Calculated properties

| formula | symmetry | case | theory | result | expt. |
|---|---|---|---|---|---|
| CdZn3Se3Te | Pmm2 | +1.2% uniaxial strain along [010] | HSE06 | calculated lowest direct bandgap 1.747 eV; strain energy 0.758 meV/atom; uniaxial stress σ (positive in tension) 0.776 GPa | - |
| Ti2TaSi6 | C222, no. 21 | - | WC | atomic volume 14.1 Å³/atom | - |
| Ru5Ag3 | Amm2, no. 38 | - | HSE06 | density of states within about 0.2 eV of the Fermi energy 0.697 states/eV per atom | - |
| Ca3GeO | Imma, no. 74 | - | r2SCAN | E_form -1.74 eV per atom | - |
| CrB-type niobium monoboride | - | - | r2SCAN | atomic volume 11.4 Å³/atom | volume 11.39 Å³/atom (diffraction) |
| GaAl2P2Sb | I-4m2, no. 119 | - | vdW-DF3-opt2 | directionally averaged hole effective mass (harmonic mean) 0.224 m0 | - |
| BaAgAl2Si | Imm2, no. 44 | - | SCAN+rVV10 | density of states within about 0.2 eV of the Fermi energy 0.249 states/eV per atom | - |
| Sc4Au3In | R-3m, no. 166 | +1% (10-10) biaxial strain | r²SCAN+SOC | density of states within about 0.2 eV of the Fermi energy 0.668 states/eV per atom; strain energy 1.938 meV/atom; average in-plane normal stress (+ tensile, − compressive) 1.497 GPa | - |